Simulation summary

| crystal | symmetry | case | method | remark | atomic volume [Å³/atom] | experiment |
|---|---|---|---|---|---|---|
| NiSn2 | I4/mcm | - | LDA | - | 18 | - |
| ZrTa$_{5}$ | P2/m, #10 | - | SevenNet-l3i5 (machine-learned potential) | - | 19 | - |
| CdPbGeO$_{4}$ | Pmc2$_{1}$, #26 | - | LDA | - | 13 | - |
| TiPtCuAl | F$\bar{4}$3m, #216 | - | r2SCAN | - | 14 | - |
| In$_{5}$N$_{2}$PSbAs | Cm, #8 | - | SevenNet-l3i5 (machine-learned potential) | - | 24 | - |
| TaPd | P4/nmm, #129 | - | r2SCAN+rVV10 | - | 16 | - |
| KBr$_{2}$ | C2/m, #12 | (100) plane strained biaxially by +1.5% | PBEsol | - | 41 | - |
| Sc$_{5}$Al$_{2}$N$_{7}$ | R$\bar{3}$m, #166 | (0001) plane strained biaxially by +1% | r2SCAN | - | 11 | - |
| ZnHg$_{5}$S$_{2}$Te$_{4}$ | P3m1, #156 | - | PBEsol | - | 30 | - |
| La2IrPd | Amm2 | - | HSE06 | - | 25 | - |
| Zn3Sn2S3Se2 | R3m | at 2 GPa | optB88-vdW | doubtful: it relaxed to a cell whose proportions differ from the given one's by over 8% | 23 | - |
| BeZn$_{2}$Te$_{3}$ | Imm2, #44 | - | HSE06 | - | 27 | - |
| beryllium monoxide | P4$_{2}$/mnm, #136 | pressure: 2.5 GPa | WC | - | 7 | BeO (P42/mnm) at ambient pressure: volume 6.97 Å³/atom (diffraction) |
| NaCaCdInBr$_{6}$ | R3, #146 | - | HSE06 | - | 33 | - |
| BaCaF2 | C2/m | - | SevenNet-l3i5 (machine-learned potential) | - | 26 | - |
| AlBP$_{2}$ | Pmn2$_{1}$, #31 | +1.6% strain applied along the [001] axis | MACE-MPA-0 (machine-learned potential) | - | 16 | - |